Simulation summary

L12 CrPt$_{3}$ by HSEsol → E$_{f}$ -0.34 eV/atom
gamma titanium aluminide by HSEsol → E$_{f}$ -0.48 eV/atom; vs expt.: formation enthalpy = -72.7 kJ/mol
KOH [P21/c] by optB86b-vdW → E$_{f}$ -1.44 eV/atom; vs expt.: KOH (α, P21/m): formation enthalpy = -424.72 kJ/mol (298.15 K, solution calorimetry)
Ni3Sn-type lanthanum trialuminide by r2SCAN → E$_{f}$ -0.49 eV/atom; vs expt.: formation enthalpy = -176 kJ/mol (powder, direct calorimetry)
NaInTe2 [I4/mcm] by revPBE → E$_{f}$ -0.59 eV/atom
Bi$_{2}$Ge$_{3}$O$_{9}$ [#176] by PBE → E$_{f}$ -1.50 eV/atom
AgSbO3 [Fd-3m] by r2SCAN → E$_{f}$ -1.15 eV/atom
RbAg$_{2}$SbS$_{4}$ [#154] by HSE06 → E$_{f}$ -0.48 eV/atom
LaPO4 [P21/c] by PBE → E$_{f}$ -3.01 eV/atom; vs expt.: formation enthalpy = -3.445 eV/atom (powder, 298 K, oxide melt solution calorimetry)
K$_{2}$O$_{2}$ (potassium peroxide) [#64] by HSE06 → E$_{f}$ -1.03 eV/atom; vs expt.: formation enthalpy = -495.8 kJ/mol (298 K)
orthorhombic Ag2SO4 [Fddd] by r2SCAN → E$_{f}$ -0.99 eV/atom; vs expt.: formation enthalpy = -716 kJ/mol (298.15 K, evaluated thermochemical table)
HfAu$_{3}$ [#59] by r2SCANh → E$_{f}$ -0.51 eV/atom